r²SCAN+rVV10 run on HfZr₂TiTe₈ (space group P2/m) finished: calculated E_gap = 0.00 eV
PBE run on Ba₂ZrSnO₆ (space group P4/mmm), neutral native Zr interstitial (Zrᵢ), calculated in a cell of 30 atoms finished: calculated maximum gap around the Fermi energy = 1.393 eV, calculated energy gap between occupied and unoccupied states = 0.327 eV; vs experimental value: undoped BaZr0.5Sn0.5O3 (alloy, Pm-3m): band gap 4.2 eV (UV-vis diffuse reflectance at room temperature)
PBE+D3(BJ) run on Al₂GaB₃N₃As₃ (space group P6̄2m) (remark: doubtful: the cell and its end members may not have kept one structure) finished: energy relative to the composition-weighted average of GaBNAs and AlBNAs in their P6̄m2 forms = -1.651 meV per atom
PBE run on MgV₂O₆ (space group C2/m), (010) face, film thickness 3.5 Å finished: mean nearest-neighbour distance = 1.732 angstrom, film thickness measured between the outermost atomic centers = 2.373 angstrom, minimum interatomic distance = 1.667 angstrom
RPBE run on SrTiGeO₅ (space group P2₁/c), Ga atom occupying a Ge lattice site (Ga(Ge)), 1-in-4 replacement (remark: doubtful: it includes the strain energy of another functional's geometry) finished: ΔE_sub = 1.59 eV
GFN1-xTB (tight binding) run on Al₂AsP (space group P4̄m2) finished: volume per atom = 21.4 Å³/atom
mBJ run on Y₂TaNbO₈ (space group P2) finished: calculated maximum gap around the Fermi energy = 4.339 eV, calculated energy gap between occupied and unoccupied states = 4.339 eV
PBEsol run on zinc-blende SiGe, neutral Ge-site vacancy (V(Ge)), calculated in a cell of 32 atoms (remark: doubtful: the moment doesn't fit the electron count, so bands are partly filled on this k-mesh) finished: calculated energy gap between occupied and unoccupied states = 0.000 eV